1. In₃GeO₆ (space group Ia3̄): r2SCAN density 6.79 g/cm³, energy above competing phases 148 meV/atom, cohesive energy 4.47 eV/atom, states at Fermi level 0.09 per eV per atom
2. Hg₅S₄O₁₄ (space group P1̄): the Bethe-Salpeter equation (on r2SCAN's bands) binding energy of the lowest singlet exciton by the Bethe-Salpeter equation 0.801 eV, height of the lowest singlet exciton above the lowest triplet 1118.5 meV, best-polarised oscillator strength of the first bright exciton 15.2 per nm³, total oscillator strength of the first bright exciton 5.07 per nm³, separation of the lowest singlet from the first that isn't dark 0.000 meV, height of the first bright exciton above the lowest singlet 0.000 meV
3. scandium tantalate (space group I4₁/a): r2SCANh volume 12 Å³ per atom
4. Ba₂CdNbO₆ (space group Fm3̄m), (331) facet: r2SCAN surface energy 0.7 J/m²
5. KHI₂ (space group Pnnm): r2SCANh (remark: without LO-TO splitting) top optical phonon 840 cm⁻¹
6. ScGaO₃ (space group C2/m), temperature: 300, grain: 20: Boltzmann equation in PET-MAD, on a structure that the potential relaxed and DFT didn't mean lattice thermal conductivity at 300 K by the Boltzmann equation in a learned potential 19.54 W/(m K), lattice thermal conductivity in its best direction at 300 K by the Boltzmann equation in a learned potential 28.71 W/(m K), lattice thermal conductivity in its worst direction at 300 K by the Boltzmann equation in a learned potential 13.40 W/(m K), ratio of the best direction's lattice thermal conductivity to the worst's at 300 K by the Boltzmann equation in a learned potential 2.14, mean lattice thermal conductivity with one isotope of each element at 300 K by the Boltzmann equation in a learned potential 19.72 W/(m K), mean width of the phonons, as a share of their frequency, at 300 K by the Boltzmann equation in a learned potential 1.07 %
7. ZrSn₂O₆ (space group Pbcn): r2SCAN, at 300 K with vibrations volume at 300 K with vibrations by r2SCAN 12.18 Å³ per atom
8. scandium aluminate (space group Pnma): HSE06 calculated least direct gap 6.33 eV
9. ScPtAl (space group Pnma), (112) facet: r2SCAN surface energy 1.7 J/m²
10. Ti₇Ta₄O₂₄ (space group Pmmm): r2SCANh (remark: without LO-TO splitting) top optical phonon 954 cm⁻¹
11. GaGePN₄ (space group R3): r2SCAN volume 11 Å³ per atom
12. Li₃In₂GaTe₆ (space group I4̄2d), (110) facet: r2SCAN surface energy 0.3 J/m²
13. cobalt dioxide (space group Pnnm): PBEsol, quasi-harmonic to first order mean linear thermal expansion at 300 K by PBEsol 6.7 10⁻⁶/K, mean linear thermal expansion from 300 to 1000 K by PBEsol 8.4 10⁻⁶/K, mean Grüneisen parameter at 300 K by PBEsol 1.26, thermal pressure coefficient at 300 K by PBEsol 4.31 MPa/K
14. PbSnSe2 (space group P21/c): HSE06 calculated band gap 1.2 eV
15. ZnAl10O16 (space group R3m): r2SCAN bulk modulus 212 GPa
16. D019 WIr₃: r2SCAN shear modulus 211 GPa, Young's modulus 534 GPa
17. CaSc4B4ON2 (space group P3m1): r2SCAN energy of formation -1.7 eV per atom
18. ZnGaGeN₃ (space group C222₁): r2SCAN volume 11 Å³ per atom
19. AlCr(BO₃)₂ (space group R3̄), temperature: 300: Boltzmann equation in r2SCAN+U mean width of the phonons, as a share of their frequency, at 300 K by the Boltzmann equation in r2SCAN+U 0.56 %, share of the lattice thermal conductivity that is tunnelling between modes at 300 K by the Boltzmann equation in r2SCAN+U 0.81 %
20. Ti₂MoC₃ (space group Immm): r2SCAN density 6.23 g/cm³, energy above competing phases 65 meV/atom, cohesive energy 7.00 eV/atom, states at Fermi level 0.31 per eV per atom
21. tantalum phosphide (space group I4₁md): r2SCAN volume 16 Å³ per atom
22. downeyite (selenium(IV) oxide): r2SCAN+rVV10, at 300 K with vibrations volume at 300 K with vibrations by r2SCAN 14.89 Å³ per atom [experiment: volume = 14.75 Å³/atom (286 K, diffraction)]
23. strontium subnitride (space group R3̄m), (101̄4) facet: r2SCAN work function 2.3 eV
24. MnBe₂ (space group P6₃/mmc): r2SCAN shear modulus 154 GPa, Young's modulus 309 GPa